DFT results

## Ga<sub>3</sub>Al<sub>5</sub>As<sub>4</sub>Sb<sub>4</sub> (space group R3m)
DFT (PBEsol) results
volume: 25.8 Å³ per atom

## MnSi (space group Pm-3m)
rSCAN results
volume: 10.7 Å³ per atom
lab value: MnSi (P213): volume = 11.84 Å³/atom (diffraction)

## Sn<sub>4</sub>PbSi<sub>3</sub> (space group R3m)
BEEF-vdW results
volume: 31.5 Å³ per atom

## lutetium(III) selenide (Lu<sub>2</sub>Se<sub>3</sub>) (space group R-3c)
HSE06 hybrid DFT results
volume: 27.4 Å³ per atom